Simulation summary

formula & space group & system & theory & remark & result & observed \\
\hline
Pd7Se2 & P21/c & compare: mixture & DFT (LDA) & - & LDA equilibrium volume 14.90 A^3/atom; LDA-calculated formation enthalpy ΔHf at 0 K -0.173 eV per atom & volume 15.45 Å³/atom (diffraction) \\
DyTl & Pm-3m, #221 & compare: structure & DFT (LDA) & 4f levels left out & LDA equilibrium volume 24.83 A^3/atom; LDA-calculated formation enthalpy ΔHf at 0 K -0.462 eV per atom & volume 26.22 Å³/atom (diffraction) \\
orthorhombic MnAl₆ & - & compare: mixture & DFT (LDA) & - & LDA equilibrium volume 14.63 A^3/atom; LDA-calculated formation enthalpy ΔHf at 0 K -0.176 eV per atom; maximum atomic moment m_max within the LDA 0.00 Bohr magnetons & formation enthalpy -21.6 kcal/mol (298 K) \\
SrAu₂Ga & Pnma, #62 & compare: mixture & DFT (LDA) & - & LDA equilibrium volume 20.61 A^3/atom; LDA-calculated formation enthalpy ΔHf at 0 K -0.655 eV per atom & - \\
In₃₂P₃₁N & P-43m, #215 & compare: mixture & DFT (LDA) & - & LDA equilibrium volume 24.36 A^3/atom; LDA-calculated formation enthalpy ΔHf at 0 K -0.200 eV per atom & - \\
MoCoB & Pnma, #62 & compare: mixture & DFT (LDA) & - & LDA equilibrium volume 9.76 A^3/atom; LDA-calculated formation enthalpy ΔHf at 0 K -0.533 eV per atom & volume 10.26 Å³/atom (diffraction) \\
Ba₂Pd₅Au₁₂ & R-3m, #166 & compare: mixture & DFT (LDA) & - & LDA equilibrium volume 18.36 A^3/atom; LDA-calculated formation enthalpy ΔHf at 0 K -0.333 eV per atom & - \\
L12 Ni3Ge & Pm-3m & compare: elements & DFT (LDA) & - & LDA equilibrium volume 10.62 A^3/atom; LDA-calculated formation enthalpy ΔHf at 0 K -0.356 eV per atom & formation enthalpy -117 kJ/mol \\